Within MACE-MPA-0 (machine-learned potential), KF (Fm-3m) (+0.8% biaxial strain in the (001) plane) is found to have a volume of 20 Å³/atom. Measurements on unstrained KF (Fm-3m) find a volume of 19.11 Å³/atom (diffraction).
ordered MoSe1.5Te0.5 (Imm2) (+3% equibiaxial strain in (010)) was studied in r²SCAN+D3(BJ), where its electron effective mass equals 0.62 m_e.
Within PBE+D3(BJ), ordered W0.5Mo0.5Se2 (P-6m2) (+0.5% equibiaxial strain in (0001)) is found to have a lattice constant a of 3.296 Å, a lattice constant c of 12.73 Å, a density of 8.258 g/cm³, a mean distance to the nearest neighbour of 2.535 Å, a shortest distance from Mo to its first shell of neighbours of 2.531 Å and a longest distance from Mo to its first shell of neighbours of 2.531 Å.
WVO4 (Cmmm) (AFM, alternating (110) planes) was studied in GGA-PBE, where its density equals 7.660 g/cm³ and its mean distance to the nearest neighbour equals 1.967 Å.
Within PET-OMat-S (machine-learned potential), Mo2PtNi (Pmmm) is found to have a volume of 14 Å³/atom.
PbSrTi2O6 (P4/mmm) was studied in GGA-PBEsol, where its density equals 6.763 g/cm³, its mean distance to the nearest neighbour equals 2.115 Å, its lattice constant a equals 5.527 Å, its lattice constant c equals 3.911 Å and its mean distance from the Pb site to its 12 nearest neighbours equals 2.775 Å.
Within HSE06@PBE, Mg2ZnO3 (P-3m1) (+1.2% equibiaxial strain in (0001)) is found to have a calculated band gap of 5.2 eV.
In2O3 (R-3c) (at p = 15 GPa) was studied in GGA-PBEsol, where its lattice constant a equals 5.427 Å, its density equals 7.804 g/cm³, its mean distance to the nearest neighbour equals 2.078 Å and its mean distance from the In site to its 6 nearest neighbours equals 2.145 Å. Measurements on In2O3 (rhombohedral, R-3c) at ambient pressure find a density of 7.31 g/cm³. Measurements on In2O3 (α, corundum, R-3c) at ambient pressure find a = 5.487, c = 14.51 Å.
Within PET-OMAD-S (machine-learned potential), AlB2-type NbB2 (+2.4% equibiaxial strain in (0001)) (remark: without LO-TO splitting) is found to have a highest zone-center phonon of 701 cm-1.
Within GGA-PBE, Ti4Cr2CN (P-3m1) is found to have a lattice constant a of 2.960 Å, a lattice constant c of 13.56 Å, a density of 5.188 g/cm³ and a mean distance to the nearest neighbour of 2.259 Å.
O2-type LiCoO2 was studied in MACE-MPA-0 (machine-learned potential), where its volume equals 9 Å³/atom. In the lab, LiCoO2 (R-3m) shows a volume of 8.04 Å³/atom (298 K, diffraction).
Within GGA-PBEsol, Cd2SeTe (R3m) is found to have a bulk modulus of 46 GPa.
4H-ZnS (+0.5% equibiaxial strain in (0001)) was studied in PET-OMat-S+D3(BJ) (machine-learned potential), where its volume equals 20 Å³/atom. Experimentally, unstrained ZnS (4-layer polytype, P63mc) has a volume of 19.81 Å³/atom (diffraction).
SnCSi6 (P-42m) (-0.5% equibiaxial strain in (001)) was studied in GGA-PBE, where its lattice constant a equals 5.351 Å, its lattice constant c equals 5.277 Å, its density equals 3.288 g/cm³, its mean distance to the nearest neighbour equals 2.171 Å, its shortest distance from Si to its first shell of neighbours equals 2.023 Å and its longest distance from Si to its first shell of neighbours equals 2.373 Å.
Within PBE+U, MgZn5Se3Te3 (P3m1) (shear strain of +3.38% between the [11-20] and [0001] directions) is found to have an energy relative to the unstrained cell of 1.665 meV/atom and a shear stress of 0.583 GPa.
Within LDA+U, TiSiO4 (F-43m) (remark: without LO-TO splitting) is found to have a highest zone-center phonon of 1075 cm-1.